DFT results

DFT-LDA run on GaAl2P2As (I-4m2, #119) (remark: without LO-TO splitting) finished: highest optical phonon frequency at Γ = 444 cm-1
PET-OMAD-S (machine-learned potential) run on MoB2 (P63/mmc, #194) (remark: without LO-TO splitting) finished: highest optical phonon frequency at Γ = 751 cm-1
GGA-PBE run on α-Ti, (0001) in-plane biaxial strain of -0.8% (remark: without LO-TO splitting) finished: highest optical phonon frequency at Γ = 175 cm-1
PET-OMat-S (machine-learned potential) run on InPd (P-6m2, #187) (remark: without LO-TO splitting) finished: highest optical phonon frequency at Γ = 187 cm-1
SevenNet-l3i5 (machine-learned potential) run on YSn3 (Pm-3m, #221), using the YIn3 cell parameters (remark: without LO-TO splitting) finished: highest optical phonon frequency at Γ = 116 cm-1
PET-MAD-S 1.6 (machine-learned potential) run on TaMo2 (P-3m1, #164) (remark: without LO-TO splitting) finished: highest optical phonon frequency at Γ = 191 cm-1
DFT-LDA run on InBNP (P3m1) (remark: without LO-TO splitting) finished: highest optical phonon frequency at Γ = 946 cm-1
GGA-PBEsol run on rhombohedral LaGaO3 (R-3c) (remark: without LO-TO splitting) finished: highest optical phonon frequency at Γ = 697 cm-1
GGA-PBEsol run on RbO3Cl (R3m, #160) (remark: without LO-TO splitting) finished: highest optical phonon frequency at Γ = 898 cm-1
GGA-PBEsol run on ordered Ga0.5Al0.5P (P-4m2, #115) (remark: without LO-TO splitting) finished: highest optical phonon frequency at Γ = 434 cm-1
PET-OMAD-S (machine-learned potential) run on TlInS2-II (remark: without LO-TO splitting) finished: highest optical phonon frequency at Γ = 265 cm-1
GGA-PBEsol run on AgAuSn (I4/mmm, #139) (remark: without LO-TO splitting) finished: highest optical phonon frequency at Γ = 149 cm-1
MACE-MPA-0 (machine-learned potential) run on LiAlSi (F-43m, #216), (110) in-plane biaxial strain of +2% (remark: without LO-TO splitting) finished: highest optical phonon frequency at Γ = 340 cm-1
PET-OMAD-S (machine-learned potential) run on CuS2 (Pa-3) (remark: without LO-TO splitting) finished: highest optical phonon frequency at Γ = 511 cm-1 [measured: highest zone-centre phonon = 512 cm⁻¹ (powder, Raman scattering in a diamond anvil cell)]
GGA-PBEsol run on TiAgNiAl (P4mm, #99) (remark: without LO-TO splitting) finished: highest optical phonon frequency at Γ = 296 cm-1
GGA-PBEsol run on rock-salt BaS (Fm-3m, #225), (110) in-plane biaxial strain of -1.6% (remark: without LO-TO splitting) finished: highest optical phonon frequency at Γ = 169 cm-1 [measured: unstrained BaS (Fm-3m): highest zone-centre phonon = 150 cm⁻¹ (infrared reflection TO mode)]